First-principles data

Formula & Symmetry & Case & Theory & Remark & Result & lab value \\
\hline
Mn3Co4Sn & I4/mmm & - & GGA-PBEsol & without LO-TO splitting & highest optical phonon frequency at Γ 292 cm^-1 & - \\
CsRbOsO$_2$F$_4$ & #8 & -1.5% isotropic strain within the (001) plane & r²SCAN & - & length of lattice vector a 10.27 angstrom; b-axis length 6.161 angstrom; length of lattice vector c 4.974 angstrom; density ρ 5.454 g/cc; average nearest-neighbor distance 2.130 angstrom; smallest first-neighbour distance of cesium 3.027 angstrom & - \\
YScIn2N4 & P4mm & - & TASK & - & hole effective mass (harmonic mean over directions) 0.728 m₀ & - \\
MgHgSi$_2$P$_4$ & #82 & - & r²SCAN & doubtful & hole effective mass (harmonic mean over directions) 0.402 m₀ & - \\
In5P2As3 & I-4m2 & - & HSE & - & theoretical band gap E$_g$ 0.72 eV & In5P2As3 (alloy, F-43m): band gap = 0.79 eV (film, 77 K, photoluminescence) \\
CuInAl$_3$GaS$_8$ & #160 & - & HSE & - & theoretical band gap E$_g$ 1.87 eV & - \\
ordered Mg$_{0.5}$Zn$_{0.5}$Se & #166 & - & HSE & without LO-TO splitting & highest optical phonon frequency at Γ 274 cm^-1 & - \\
Ga$_5$AlP$_2$As$_4$ & #146 & uniaxial strain ε = +2.4% along [1$\bar{1}$00] & HSE & - & theoretical band gap E$_g$ 1.41 eV & - \\
Ca$_2$AgO$_6$I & #146 & uniaxial strain ε = +1.5% along [1$\bar{1}$00] & GW (G0W0 from HSE06) & - & theoretical lowest direct bandgap 4.065 eV & - \\
NbNiSi & #74 & - & BEEF-vdW & - & mean atomic volume 13.3 Å³/atom & - \\
FrRuF$_6$ & #166 & - & r2SCAN+rVV10 & doubtful & CBM effective mass 4.90 m₀ & - \\
TaGe2 & P6222 & at 10 GPa & SevenNet-0 (machine-learned potential) & without LO-TO splitting & highest optical phonon frequency at Γ 234 cm^-1 & - \\
SrNiSi$_2$ & #166 & - & HSE & - & density of states within about 0.2 eV of the Fermi energy 0.249 states/eV per atom; Fermi velocity averaged over the Fermi surface 7.565 10⁵ m/s; Voigt–Reuss–Hill shear modulus 50.42 GPa; modulus of elasticity (Hill average) 126.3 GPa; elastic constant C$_{11}$ 192.6 GPa; elastic constant C$_{12}$ 73.39 GPa & - \\
ordered GeSe$_{0.5}$Te$_{0.5}$ & #160 & uniaxial strain ε = +1.5% along [1$\bar{1}$00] & HLE17 & - & theoretical band gap E$_g$ 0.84 eV & - \\
Ca2Mg3Al & R-3m & - & HSE & - & theoretical band gap E$_g$ 0.00 eV & - \\
Li$_2$Ag$_2$SeTe & #187 & - & HSE & - & theoretical band gap E$_g$ 0.48 eV & - \\